Computed values

* TaNi6Ga (P4/mmm): r2SCAN density of states within about 0.2 eV of the Fermi level 0.232 states/eV per atom
* NiCo4 (I4/mmm), lattice fixed to that of NiCu4: MS0 net moment 1.5 μB per atom
* Pb3CdS4 (Pmm2): PBEsol energy of formation -0.5 eV per atom
* Cd3Y3RhCuZn (P-62c): MACE-MPA-0 (machine-learned potential) (remark: without LO-TO splitting) top optical phonon 164 cm⁻¹
* fcc Pt: r2SCAN elastic constant C44 58.94 GPa, Poisson's ratio (Hill average) 0.410, longitudinal speed of sound in a polycrystal 4.035 km/s, transverse speed of sound in a polycrystal 1.578 km/s, elastic Debye temperature 214.4 K [lab value: C44 76.5 GPa (single crystal, 300 K), Poisson's ratio 0.38 (fcc, commercial purity), longitudinal speed of sound 4.08 km/s (polycrystal), transverse speed of sound 1690 m/s (fcc), Debye temperature 225 K (fcc, 298 K)]
* C26H34N4 (P-1), pressure: 2 GPa: HSE06+D3 lattice constant a 4.962 Å, lattice constant b 7.902 Å, lattice constant c 11.96 Å, density 1.454 g/cm³, mean distance to the nearest neighbour 1.141 Å, shortest distance from H to its first shell of neighbours 1.077 Å
* antiperovskite Ca3SnO, +1.5% [111] uniaxial strain: WC energy relative to the unstrained cell 1.934 meV/atom, uniaxial stress, positive in tension 1.879 GPa
* Sc5Ag4Sn (P4/mmm): r2SCAN density 6.284 g/cm³, mean distance to the nearest neighbour 2.966 Å, lattice constant a 3.445 Å, lattice constant c 17.26 Å, mean distance from the Sn site to its 8 nearest neighbours 3.089 Å